Simulation summary

C40 CrSi$_2$ was studied in B3LYP, where its computed smallest valence-to-conduction band gap at the same k-point equals 1.920 eV. Experiment gives CrSi2 (P6222) a smallest direct gap of 0.67 eV (optical absorption).

AuAlS$_2$ (R$\bar{3}$m, #166) was studied in MACE-MPA-0 (machine-learned potential), where its lowest optical phonon frequency at Γ (imaginary shown as negative) equals 85.61 1/cm.

Within HSE06, Li$_2$Be$_2$PAs (P4mm, #99) (remark: without LO-TO splitting) is found to have a highest-frequency Γ mode without LO–TO splitting of 612 1/cm.

Within r2SCAN+rVV10, alpha-Ti (P63/mmc) (+0.5% uniaxial strain along [11-20]) is found to have a cell volume per atom of 17.2 A^3/atom. When unstrained Ti (P63/mmc) is measured, the volume is 17.64 Å³/atom (diffraction).

AgCu$_4$ (I4/m, #87) was studied in HSE06, where its electronic DOS in a window of about ±0.2 eV centered on the Fermi energy equals 0.232 states/eV per atom.

Hf$_2$PdIn (P4/mmm, #123) was studied in PET-OMat-S (machine-learned potential), where its bulk modulus B equals 109 GPa.

Within HSE06, NiSb$_2$ (Pnnm, #58) (remark: doubtful: it includes the strain energy of another functional's geometry) is found to have a formation energy of -0.26 eV/atom. In the lab, NiSb2 (Pnnm) shows a formation enthalpy of -74.1 kJ/mol (ε).

Within PBEsol, Ba$_4$MgIn (P4/mmm, #123) (remark: doubtful) is found to have an electronic DOS in a window of about ±0.2 eV centered on the Fermi energy of 0.856 states/eV per atom.

Al2 Ga1 In1 N4 (P-42m) ((110) in-plane biaxial strain of +1.6%) was studied in MN15, where its computed bandgap energy equals 4.56 eV.

Within HISS, Ti$_2$CuAl$_3$ (Cmmm, #65) is found to have a cell volume per atom of 15.0 A^3/atom.

Within MACE-MPA-0+D3(BJ) (machine-learned potential), CuAgS$_4$O$_{10}$ (P$\bar{1}$, #2) (keeping the CuAgSe$_4$O$_{10}$ lattice) is found to have a lowest optical phonon frequency at Γ (imaginary shown as negative) of 19.47 1/cm.

Mg1 Na2 Si1 Te4 (I-42m, tetragonal) was studied in r2SCAN, where its formation energy equals -0.75 eV/atom.

Within HISS, RbCdIrBr$_6$ (P312, #149) is found to have a computed bandgap energy of 4.17 eV.

MoP$_2$ (Cmc2$_1$, #36) ([001], [010] shear strain component = +2.25%) was studied in PBEsol, where its electronic DOS in a window of about ±0.2 eV centered on the Fermi energy equals 0.168 states/eV per atom, its polarization-averaged intraband plasma energy equals 2.059 eV, its product of resistivity and electron mean free path, averaged over directions equals 46.66 10⁻¹⁶ Ω m², its elastic strain energy equals 3.607 meV per atom and its τ$_{shear}$ equals 3.567 GPa.

Within PBEsol, Sr$_3$Sc$_2$O$_6$ (I4/mmm, #139) (-1.2% isotropic strain within the (001) plane) is found to have a low-frequency dielectric constant of 24.9.

Within MACE-MPA-0 (machine-learned potential), InGa$_4$P$_2$As$_3$ (R3m, #160) (+1.2% isotropic strain within the (0001) plane) (remark: without LO-TO splitting) is found to have a highest-frequency Γ mode without LO–TO splitting of 346 1/cm.

Within HISS+SOC, Ba3La4O9 (R3) is found to have a computed bandgap energy of 4.97 eV.

Within PBEsol, KRhSe2 (R3m) (+3% biaxial strain in the (0001) plane) (remark: without LO-TO splitting) is found to have a highest-frequency Γ mode without LO–TO splitting of 231 1/cm.

LiK$_2$AgO$_2$ (I4/mmm, #139) was studied in HSE06, where its computed smallest valence-to-conduction band gap at the same k-point equals 3.211 eV and its reciprocal of the direction-averaged inverse hole effective mass equals 1.913 m_0.

Within LDA, CaMg$_3$Bi$_2$N$_6$ (P1, #1) is found to have an electron band mass of 0.17 m_0.

Within optB86b-vdW+SOC, Y$_2$TeH$_4$ (R$\bar{3}$m, #166) (remark: doubtful) is found to have a reciprocal of the direction-averaged inverse hole effective mass of 0.133 m_0.

YAgS2 (P-421m) was studied in HSE06, where its computed smallest valence-to-conduction band gap at the same k-point equals 2.234 eV.

Within r2SCAN, Lu$_2$Ru$_3$Pt (R$\bar{3}$m, #166) is found to have an electronic DOS in a window of about ±0.2 eV centered on the Fermi energy of 0.634 states/eV per atom, a G$_{VRH}$ of 70.99 GPa, a Young's modulus E in the Hill approximation of 189.6 GPa, an elastic stiffness c11 of 294.5 GPa, an elastic stiffness c12 of 182.5 GPa and an elastic stiffness c13 of 119.2 GPa.

W$_3$Ti (Pm$\bar{3}$n, #223) was studied in PBEsol+DMFT, where its largest paramagnetic-state d-shell local moment at long times equals 0.209 μB, its largest instantaneous d-shell magnetic moment equals 1.581 μB and its effective mass enhancement equals 1.091.

Within HSE06+D3, InAlCl$_6$ (C2, #5) is found to have a computed smallest valence-to-conduction band gap at the same k-point of 5.417 eV.

Within PBEsol, BaZrSi$_2$O$_7$ (C2, #5) (remark: without LO-TO splitting) is found to have a highest-frequency Γ mode without LO–TO splitting of 952 1/cm.

Within PBEsol, ScTaN$_2$O (Pmc2$_1$, #26) (keeping the YTaN$_2$O lattice) (remark: without LO-TO splitting) is found to have a highest-frequency Γ mode without LO–TO splitting of 923 1/cm.

In$_2$GaAsPSb (Cm, #8) ([100], [010] shear strain component = +1.12%) was studied in r2SCAN, where its lowest optical phonon frequency at Γ (imaginary shown as negative) equals 50.06 1/cm.

Within PET-OMat-S (machine-learned potential), TiRu2RhAl2 (Cmmm) is found to have a formation energy of -0.84 eV/atom.

γ-InSe was studied in HSE06+D3, where its computed bandgap energy equals 1.23 eV. Experiment gives it a band gap of 1.25 eV (γ, single crystal, 298 K, PL peak energy, exfoliated multilayer flake about 20 nm thick, photoluminescence).

Within SCAN, Hf$_5$TiS$_6$ (P$\bar{6}$2m, #189) is found to have an electronic DOS in a window of about ±0.4 eV centered on the Fermi energy of 0.131 states/eV per atom.

CsScO$_2$ (P4/nmm, #129) was studied in PBEsol, where its cell volume per atom equals 18.8 A^3/atom.